First-principles data

We ran PW91 on cubic double perovskite Ba₂BiTaO₆ (remark: doubtful: it includes the strain energy of another functional's geometry) and found that its energy relative to the C2/m structure is 16.82 meV/atom. When Fe₂PtPd₃Ni₂ [Pmm2, No. 25] (+1.6% biaxial strain in the (001) plane) is calculated with EAM (force field), the energy relative to the unstrained cell is 2.623 meV/atom and the mean in-plane stress, positive in tension is 1.918 GPa. We ran LAK on SrMg₂Sb₂ [P3̄m1, No. 164] and found that its computed band gap is 1.4 eV. When NaLiS2 [P3m1] (+0.5% biaxial strain in the (0001) plane) is calculated with PBEsol, the energy relative to the unstrained cell is 0.185 meV/atom and the mean in-plane stress, positive in tension is 0.419 GPa. We ran r2SCAN on AuCu₃Sn₄ [C2, No. 5] (-0.5% biaxial strain in the (001) plane) and found that its longest distance from Au to its first shell of neighbours is 2.814 Å and its strain normal to the (001) plane is 0.474 %. When W₃SnS₈ [Imm2, No. 44] is calculated with PBE+D3(BJ), the formation energy is -0.6 eV/atom. We ran LDA on columbite titania (-1.5% uniaxial strain along [001]) and found that its energy relative to the unstrained cell is 2.008 meV/atom and its uniaxial stress, positive in tension is -4.044 GPa. When SrMnO3 [P63/mmc] (on the lattice of BaMnO3) is calculated with HSE06, the computed band gap is 2.8 eV. In experiments on SrMnO3 (4H hexagonal perovskite, P63/mmc), the band gap is 2.5 eV (film, UV-Vis transmission). We ran PET-OMat-S (machine-learned potential) on ordered W₀.₅Mo₀.₅GeSi [Cm, No. 8] (remark: without LO-TO splitting) and found that its highest zone-center phonon frequency is 377 cm-1. When ScInAlN₃ [Imm2, No. 44] (-1% uniaxial strain along [100]) is calculated with PET-OMat-S+D3(BJ) (machine-learned potential), the energy relative to the unstrained cell is 1.421 meV/atom and the uniaxial stress, positive in tension is -4.222 GPa. When LiCrAsCl [P3m1] is calculated with PBE, the lowest optical phonon at the zone centre (negative if imaginary) is 100.5 cm⁻¹. When Ga₇P₄As₃ [R3, No. 146] (+1% biaxial strain in the (0001) plane) is calculated with PET-MAD-S 1.6 (machine-learned potential), the energy relative to the unstrained cell is 2.236 meV/atom and the mean in-plane stress, positive in tension is 1.627 GPa. When romarchite (stannous oxide) is calculated with optB88-vdW, the volume is 19 Å³/atom. In the lab, SnO (P4/nmm) shows a volume of 17.46 Å³/atom (diffraction). When ordered GaP₀.₅As₀.₅ [Pmn2₁, No. 31] (+2% biaxial strain in the (001) plane) is calculated with WC, the computed smallest direct gap is 0.704 eV. As measured, GaP0.5As0.5 (alloy, F-43m) has a smallest direct gap of 2.04 eV (polycrystal, 1e+17 carriers per cm³, 300 K, electroreflectance). We ran r2SCAN on MnBi (manganese bismuthide) [P6₃/mmc, No. 194] (no spin) and found that its density of states within about 0.4 eV of the Fermi level is 1.031 states/eV per atom. We ran HSE06@PBE on PbZnSSe [P3m1, No. 156] and found that its computed smallest direct gap is 1.687 eV.